Calculated properties

When α-Na2MoO4 is calculated with PBE, the hole mass (harmonic mean over directions) is 4.275 m_e.
We ran SevenNet-l3i5 (machine-learned potential) on chalcopyrite CuInTe2 ((100) plane strained biaxially by +1.5%) and found that its volume is 32 Å³/atom. In experiments on unstrained CuInTe2 (I-42d), the volume is 29.33 Å³/atom (diffraction).
When TaIrV intermetallic in Pnma is calculated with PET-OMat-S (machine-learned potential) (remark: without LO-TO splitting), the highest zone-center phonon frequency is 308 cm-1.
When LiSbSe2 in P3m1 is calculated with LDA, the volume is 27 Å³/atom.
When ordered CuAl0.5Ga0.5O2 in P-3m1 is calculated with MACE-MPA-0 (machine-learned potential), the elastic constant C44 is 35.17 GPa.
When gold aluminum gallium sulfide (Au3Al2GaS6) in Cm is calculated with PET-OMat-S (machine-learned potential), the bulk modulus is 35 GPa.
We ran PBE+D3 on ordered Mg0.8Cd0.2O in Immm and found that its mean electron effective mass is 0.32 m_e.
We ran r2SCAN on GeSi4C4Sn in P3m1 (+2% biaxial strain in the (10-10) plane) (remark: doubtful) and found that its energy relative to the unstrained cell is 11.61 meV/atom.
When lanthanum lutetium yttrium oxide (LaLuY2O6) in I-42m is calculated with SevenNet-l3i5 (machine-learned potential) (remark: without LO-TO splitting), the highest zone-center phonon frequency is 777 cm-1.
We ran SCAN on bismuth iron aluminum oxide (BiFe2AlO6) in R3 (ε_biax = -2.4% in the (0001) plane, all other strains zero) and found that its hole mass (harmonic mean over directions) is 1.424 m_e and its largest spin moment on one atom is 3.960 μB.
When AgSn intermetallic in Pm-3m is calculated with PBEsol, the volume is 21 Å³/atom.
When Fe3AuZn2 intermetallic in P-3m1 is calculated with SevenNet-l3i5 (machine-learned potential), the elastic constant C11 is 187.9 GPa, the elastic constant C12 is 110.8 GPa, the elastic constant C13 is 78.55 GPa, the elastic constant C33 is 232.0 GPa and the elastic constant C44 is 18.36 GPa.